PBEsol run on MgZnSSe in R3m finished: calculated band gap E_g = 1.87 eV
HSE06 run on ScLuAl2O6 in P21/c finished: calculated band gap E_g = 4.78 eV
HSE06@PBE run on CsGeI2Br in C2 finished: calculated band gap E_g = 2.12 eV
PBEsol+D3 run on BrF3 in Cmc21 finished: calculated band gap E_g = 2.19 eV
vdW-DF2 run on Fe3Co2Pt in P-3m1, on the lattice of Fe3Co2Ni finished: calculated band gap E_g = 0.00 eV
mBJ run on In3GaSe4 in I-42m finished: calculated band gap E_g = 0.37 eV
B3LYP run on Ba4OBr6 in P63mc, -2.25% uniaxial strain along [0001] finished: calculated band gap E_g = 5.86 eV
HSE06@PBE run on SbSI in Pnma, +4.5% shear strain between [010] and [100] finished: calculated band gap E_g = 2.11 eV [experimental value: unstrained SbSI (paraelectric, Pnma): optical gap 1.95 eV (300 K, optical absorption edge)]
PBE+D3(BJ) run on InGaSe2 in P-3m1, -2.4% biaxial strain in the (0001) plane finished: calculated band gap E_g = 0.89 eV
r²SCAN run on NbNiGe2Si2 in C2, at 20 GPa finished: calculated band gap E_g = 0.00 eV
PBE+D3(BJ) run on 1T-NiTe2 in P-3m1, -3% uniaxial strain along [0001] finished: calculated band gap E_g = 0.00 eV [experimental value: unstrained NiTe2 (P-3m1): band gap 0 eV (a metal, no gap)]
PW91 run on MgCd2ZnO4 in P3m1 finished: calculated band gap E_g = 0.40 eV
HSE06@PBE run on Bi3SbSe3Te3 in Cm, +3% biaxial strain in the (001) plane, other dimensions held finished: calculated band gap E_g = 0.90 eV
PBE run on Cs6O2ICl in P-6m2 finished: calculated band gap E_g = 1.69 eV
LDA run on Na6ZnSn2 in C2/m, -2.4% biaxial strain in the (010) plane, other dimensions held finished: calculated band gap E_g = 0.00 eV
PBEsol run on GeAsSe, 2D sheet finished: calculated band gap E_g = 1.90 eV
HSE06@PBE run on RbBiO2 in C2/c finished: calculated band gap E_g = 3.19 eV
r2SCAN+D3(BJ) run on Ta2NbPO10 in Amm2, on the lattice of Ta2NbVO10 finished: calculated band gap E_g = 3.35 eV
HSE06@PBE run on Ge3Si5 in Amm2 finished: calculated band gap E_g = 1.00 eV
PW91 run on Fe2Co5Ni in P4/mmm, +2% uniaxial strain along [001] finished: calculated band gap E_g = 0.00 eV
B3LYP run on zinc germanium nitride (ZnGeN2) in P3m1 finished: calculated band gap E_g = 0.74 eV [experimental value: ZnGeN2 (Pna21): band gap 3.4 eV (direct)]
HSE06@PBE run on Mo3SnS5Se3 in P3m1, -2% uniaxial strain along [11-20] finished: calculated band gap E_g = 0.70 eV
PBE0 run on Ga2AlP2N in P3m1, -1.5% biaxial strain in the (11-20) plane finished: calculated band gap E_g = 0.57 eV
r²SCAN run on BaZrAl8 in C2/m, +2.4% uniaxial strain along [010] finished: calculated band gap E_g = 0.00 eV
HSE06@PBE run on MgCdTe2 in R3m finished: calculated band gap E_g = 2.10 eV
PBEsol run on NdLaCl4, 2D sheet finished: calculated band gap E_g = 0.00 eV
LDA run on potassium bromide (KBr) in Fm-3m, on the lattice of KCl finished: calculated band gap E_g = 4.38 eV [experimental value: unstrained KBr (rock-salt, Fm-3m): band gap 7.5 eV (approximate)]
PBE run on AlIn in Imma finished: calculated band gap E_g = 0.00 eV
HSE06@PBE run on Ca2NI in R-3m finished: calculated band gap E_g = 3.50 eV
HSE03 run on aluminum tantalate (AlTaO4) in Cmc21 finished: calculated band gap E_g = 4.66 eV
PBEsol run on Ge3Si3N8 in P-6, +3% uniaxial strain along [1-100] finished: calculated band gap E_g = 2.86 eV
LDA (VWN) run on WMoS4 in P-3m1, +1% biaxial strain in the (0001) plane finished: calculated band gap E_g = 0.70 eV [experimental value: unstrained WMoS4 (alloy, P63/mmc): band gap 1.4 eV (photoluminescence at ambient conditions)]